Calculated properties

According to HSE06, CaLiYIn in F-43m has a minimum optical phonon frequency ω_min at the Γ point (imaginary modes negative) of 113.6 cm-1. At the PBEsol+D3 level, CdTe in P42/mnm shows an atomic volume of 34.6 Å3/atom. When CdTe (F-43m) is measured, the volume is 34.01 Å³/atom (diffraction). According to PBEsol, Ag3In in P-6m2 has a density of states within about 0.2 eV of the Fermi energy of 0.243 states/eV per atom, a Voigt–Reuss–Hill shear modulus of 27.15 GPa, a Young's modulus (Voigt–Reuss–Hill average) of 74.37 GPa, an elastic tensor component C11 of 120.0 GPa, an elastic tensor component C12 of 80.51 GPa and an elastic tensor component C13 of 75.68 GPa. When Ag3In (alloy, P63/mmc) is measured, the Young's modulus is 82.3 GPa (303 K, nanoindentation). At the r²SCAN level, CaIrSn in P4/nmm, no. 129 (+1.5% isotropic strain within the (001) plane) (remark: without LO-TO splitting) shows a highest-frequency Γ mode without LO–TO splitting of 208 cm-1. According to r2SCAN+rVV10, C15b Laves phase MgCu₄Sn has an atomic volume of 14.1 Å3/atom. At the r²SCAN level, SrCu₂Te₂ in I4/mmm, no. 139 shows a me* of 0.24 m_0. According to SevenNet-l3i5 (machine-learned potential), TiTaC in I4₁md, no. 109 has a minimum optical phonon frequency ω_min at the Γ point (imaginary modes negative) of 118.0 cm-1. According to HSE06, Pb₂BO₃Br in P321, no. 150 has a calculated smallest valence-to-conduction band gap at the same k-point of 4.425 eV. In the lab, it shows a band gap of 3.33 eV (UV absorption edge). At the HSE06 level, tetragonal LaVO4 in I41/amd (at 4.5 GPa) shows an atomic volume of 14.6 Å3/atom. As measured, LaVO4 (P21/c) at ambient pressure has a volume of 13.90 Å³/atom (293 K, diffraction). At the vdW-DF2 level, Sc₃HF₂Br₃I₃ in Cm, no. 8 shows a heat of formation of -2.07 eV/atom. At the PBEsol level, ordered Cd₀.₈Hg₀.₂Te in I4̄m2, no. 119 shows an elastic tensor component C13 of 35.66 GPa, an elastic tensor component C33 of 51.90 GPa, an elastic tensor component C44 of 19.78 GPa, a VRH Poisson's ratio of 0.347, a longitudinal wave speed cL in a polycrystal of 3.106 km s⁻¹ and a vt (polycrystal) of 1.504 km s⁻¹. At the PBEsol level, AlZn3 in R-3m (+3% biaxial strain in the (0001) plane) (remark: doubtful: the k-mesh, or the interpolation on it, may be too coarse) shows an energy relative to the unstrained structure of 7.515 meV atom⁻¹ and a direction-averaged in-plane stress σip (positive for tension) of 1.480 GPa. According to GAM, ordered CuIn₀.₅Ga₀.₅S₂ in I4̄, no. 82 (applied [001]–[110] shear of +1.8%) has an energy relative to the unstrained structure of 0.899 meV atom⁻¹ and a stress in shear of 0.746 GPa. At the r2SCAN+rVV10 level, ordered Ge₀.₂₅Si₀.₇₅ in P2/m, no. 10 (-1.5% isotropic strain within the (010) plane) shows an energy relative to the unstrained structure of 6.371 meV atom⁻¹ and a direction-averaged in-plane stress σip (positive for tension) of -3.336 GPa. At the HISS+SOC level, AgCuAl₂Se₄ in I4̄2m, no. 121 shows a calculated smallest valence-to-conduction band gap at the same k-point of 2.233 eV and a directionally averaged hole effective mass (harmonic mean) of 0.424 m_0. According to MS2, CdSe in Fm3̄m, no. 225 (+1.2% isotropic strain within the (110) plane) has an atomic volume of 23.0 Å3/atom. Measurements on unstrained CdSe (P63mc) find a volume of 28.05 Å³/atom (diffraction).